With r²SCAN+D3, we obtain for matlockite-type lead fluorobromide a G_iso of 19.4 GPa, a Young's modulus of a randomly oriented polycrystal of 51.1 GPa, a Poisson's ratio (polycrystalline average) of 0.316, an elastic stiffness constant C11 of 82.0 GPa, an elastic stiffness constant C12 of 42.8 GPa and an elastic stiffness constant C13 of 37.9 GPa. Calculations on dicalcium nitride (Ca2N) in R-3m, no. 166 with AM05 yield a G_iso of 15.6 GPa, a Young's modulus of a randomly oriented polycrystal of 40.9 GPa, a Poisson's ratio (polycrystalline average) of 0.310, an elastic stiffness constant C11 of 104 GPa, an elastic stiffness constant C12 of 28.9 GPa and an elastic stiffness constant C13 of 5.7 GPa. With rVV10, we obtain for AsCNb2 MAX phase a G_iso of 113 GPa, a Young's modulus of a randomly oriented polycrystal of 284 GPa, a Poisson's ratio (polycrystalline average) of 0.255, an elastic stiffness constant C11 of 310 GPa, an elastic stiffness constant C12 of 106 GPa and an elastic stiffness constant C13 of 148 GPa. Measurements on BiLaPd (F-43m) find a Young's modulus of 83 GPa (half-Heusler, polycrystal, spark plasma sintered, PEM). With r²SCAN+rVV10, we obtain for BiLaPd in F-43m, no. 216 a G_iso of 36.3 GPa, a Young's modulus of a randomly oriented polycrystal of 94.7 GPa, a Poisson's ratio (polycrystalline average) of 0.303, an elastic stiffness constant C11 of 142 GPa, an elastic stiffness constant C12 of 49.1 GPa and an elastic stiffness constant C13 of 49.1 GPa. Calculations on Fe4P12Pr in Im-3, no. 204 with r²SCAN+D3 yield a G_iso of 134 GPa, a Young's modulus of a randomly oriented polycrystal of 318 GPa, a Poisson's ratio (polycrystalline average) of 0.190, an elastic stiffness constant C11 of 361 GPa, an elastic stiffness constant C12 of 76.2 GPa and an elastic stiffness constant C13 of 76.2 GPa. Experimentally, Co3O4 (Fd-3m) has a shear modulus of 83.7 GPa (polycrystal, 295 K, resonant ultrasound spectroscopy), a Young's modulus of 219 GPa (polycrystal, 295 K, resonant ultrasound spectroscopy) and a Poisson's ratio of 0.308 (polycrystal, 295 K, resonant ultrasound spectroscopy). With PBE0, we obtain for Co3O4 in Fd-3m a G_iso of 97.8 GPa, a Young's modulus of a randomly oriented polycrystal of 258 GPa, a Poisson's ratio (polycrystalline average) of 0.317, an elastic stiffness constant C11 of 328 GPa, an elastic stiffness constant C12 of 188 GPa and an elastic stiffness constant C13 of 188 GPa. As measured, LiBr (Fm-3m) has a shear modulus of 15.06 GPa (rock salt, 295 K, Hill average of single-crystal elastic constants, ultrasonic pulse), a Young's modulus of 37.67 GPa (NaCl structure, polycrystal, 298 K, Voigt-Reuss-Hill average of single-crystal constants, from single-crystal elastic constants), a Poisson's ratio of 0.259 (rock salt, 300 K, Hill average of single-crystal elastic constants, ultrasonic pulse), a C11 of 39.4 GPa (rocksalt) and a C12 of 18.7 GPa (NaCl structure, single crystal, 298 K, adiabatic, ultrasonic). Calculations on rock-salt lithium bromide in Fm-3m, no. 225 with PBE+D3 yield a G_iso of 21.1 GPa, a Young's modulus of a randomly oriented polycrystal of 51.7 GPa, a Poisson's ratio (polycrystalline average) of 0.222, an elastic stiffness constant C11 of 57.4 GPa, an elastic stiffness constant C12 of 17.7 GPa and an elastic stiffness constant C13 of 17.7 GPa. Experiment gives Pd (Fm-3m) a shear modulus of 43 GPa (polycrystal, 298 K, coarse-grained, ultrasonic), a Young's modulus of 121 GPa (fcc, 293 K, dynamic), a Poisson's ratio of 0.39 (296 K, annealed), a C11 of 222.13 GPa (single crystal, 293 K, ultrasonic) and a C12 of 176 GPa (fcc, 298 K). With vdW-DF3-opt2, we obtain for palladium (Pd) in Fm-3m, no. 225 a G_iso of 47.8 GPa, a Young's modulus of a randomly oriented polycrystal of 132 GPa, a Poisson's ratio (polycrystalline average) of 0.380, an elastic stiffness constant C11 of 218 GPa, an elastic stiffness constant C12 of 166 GPa and an elastic stiffness constant C13 of 166 GPa.